{"formula": "monoclinic AlBN2", "sg": "Pm", "case": "pressure: 5 GPa", "xc": "r²SCAN+rVV10", "theoretical smallest direct gap [eV]": 3.733}
{"formula": "cubic MgO2", "case": "uniaxial strain ε = +3% along [001]", "xc": "MN15-L", "theoretical smallest direct gap [eV]": 5.585, "measured": "MgO2 (Pa-3): optical gap = 4.41 eV (nanostructure, UV-Vis absorption)"}
{"formula": "rhombohedral SnHfCd2O6", "sg": "R3", "xc": "r²SCAN", "theoretical smallest direct gap [eV]": 2.596}
{"formula": "MgCd2S2Te", "sg": "P3m1", "xc": "HSE", "theoretical smallest direct gap [eV]": 1.013}
{"formula": "ZnIn2O4", "sg": "Imma", "case": "on the lattice of ZnGa2O4", "xc": "HSE", "theoretical smallest direct gap [eV]": 2.852}
{"formula": "tetragonal Al4GaP5", "sg": "I-4", "case": "(001)-plane biaxial strain: -0.8%", "xc": "HSE", "theoretical smallest direct gap [eV]": 2.710}
{"formula": "trigonal Rb3ClBr2", "sg": "P-3m1", "xc": "HSE", "theoretical smallest direct gap [eV]": 5.482}
{"formula": "cubic IrLiRb2O6", "sg": "Fm-3m", "xc": "evGW0@PBEsol", "theoretical smallest direct gap [eV]": 1.554, "median energy of the optical transitions [eV]": 3.159}
{"formula": "tetragonal BeO", "sg": "P42/mnm", "xc": "HSE", "theoretical smallest direct gap [eV]": 9.080, "measured": "BeO (P63mc): band gap = 10.6 eV"}
{"formula": "rhombohedral Cu3Na2KP2", "sg": "R-3m", "xc": "WC", "theoretical smallest direct gap [eV]": 0.607}
{"formula": "cubic CdFeCs2C6N6", "sg": "Fm-3m", "case": "pressure: 4 GPa", "xc": "M11", "theoretical smallest direct gap [eV]": 10.55}
{"formula": "SrSn4Se5", "sg": "Immm", "case": "-3% uniaxial strain along [010]", "xc": "HSE", "theoretical smallest direct gap [eV]": 0.383}
{"formula": "tetragonal BaLi2Te2", "sg": "I4/mmm", "xc": "HSE", "theoretical smallest direct gap [eV]": 2.046}
{"formula": "rhombohedral ZnLi4N2", "sg": "R-3m", "xc": "HSE", "theoretical smallest direct gap [eV]": 3.122, "hole mass (harmonic mean over directions) [m_e]": 1.108}
{"formula": "tetragonal ZnBeSe2", "sg": "I-42d", "xc": "HSE", "theoretical smallest direct gap [eV]": 3.618}
{"formula": "monoclinic Na2TeBr4I2", "sg": "C2/m", "xc": "HSEsol", "theoretical smallest direct gap [eV]": 2.614}
{"formula": "tetragonal MgCs2SiS4", "sg": "I-42m", "xc": "rMGGAC", "theoretical smallest direct gap [eV]": 4.614}
{"formula": "monoclinic NbRb2CsSe3Te", "sg": "Cm", "xc": "HISS", "theoretical smallest direct gap [eV]": 2.930}
{"formula": "trigonal AlInN2", "sg": "P3m1", "case": "uniaxial strain ε = +0.5% along [0001]", "xc": "WC", "theoretical smallest direct gap [eV]": 0.896, "measured": "Al0.5In0.5N (alloy, wurtzite, P63mc): optical gap = 2.56 eV (film, sputtered on sapphire, degenerate n-type 10^20-10^21 cm-3, Burstein-Moss shifted)"}
{"formula": "Ca2SnGeSe4", "sg": "P2/m", "xc": "evGW0@r²SCAN", "theoretical smallest direct gap [eV]": 1.677}
{"formula": "orthorhombic Al3ScN4", "sg": "Amm2", "case": "ε = -2.4% along [010], all other strain components zero", "xc": "mBJ", "theoretical smallest direct gap [eV]": 4.618}
{"formula": "rhombohedral BiBaO3", "case": "[1-100]–[0001] shear strain: +2.25%", "xc": "HSE", "remark": "doubtful: the cells may differ in a second way, such as a distortion that only some of them made, so their differences needn't come from the stated change", "theoretical smallest direct gap [eV]": 2.062, "energy relative to the unstrained cell [meV/atom]": 0.318, "shear stress [GPa]": 0.857}
{"formula": "monoclinic BiCd2Ba4AsSb2", "sg": "Pm", "xc": "r²SCAN", "theoretical smallest direct gap [eV]": 0.674}
{"formula": "RaCd2Sb2", "sg": "P-3m1", "xc": "HSE", "theoretical smallest direct gap [eV]": 0.467}
{"formula": "orthorhombic Bi2Ba2O5", "sg": "Ima2", "xc": "HSE", "theoretical smallest direct gap [eV]": 2.836}
{"formula": "Cs2Sb2OTe3", "sg": "P1", "xc": "HSE", "theoretical smallest direct gap [eV]": 2.014}
{"formula": "orthorhombic Zn7CdSe2Te6", "sg": "Pmm2", "case": "under biaxial strain of +1.6% in the (010) plane, other dimensions fixed", "xc": "HSEsol", "theoretical smallest direct gap [eV]": 1.624}
{"formula": "trigonal SiP", "sg": "P-3m1", "case": "under biaxial strain of +2% in the (0001) plane, other dimensions fixed", "xc": "revM06", "theoretical smallest direct gap [eV]": 3.663, "measured": "unstrained SiP (Cmc21): band gap = 1.71 eV"}
{"formula": "monoclinic WPb2CaO6", "sg": "C2/m", "xc": "DD-r²SCANH", "theoretical smallest direct gap [eV]": 4.028}
{"formula": "CsKNa2Te2", "sg": "P4mm", "xc": "r²SCAN0", "theoretical smallest direct gap [eV]": 3.693}
{"formula": "rhombohedral Zn3Mg2S4Te", "sg": "R3m", "case": "under biaxial strain of +1.5% in the (0001) plane, other dimensions fixed", "xc": "GW (G0W0 from r²SCAN)", "theoretical smallest direct gap [eV]": 1.726}
{"formula": "orthorhombic AuRbS2", "sg": "Pmmm", "xc": "HSE", "theoretical smallest direct gap [eV]": 2.007}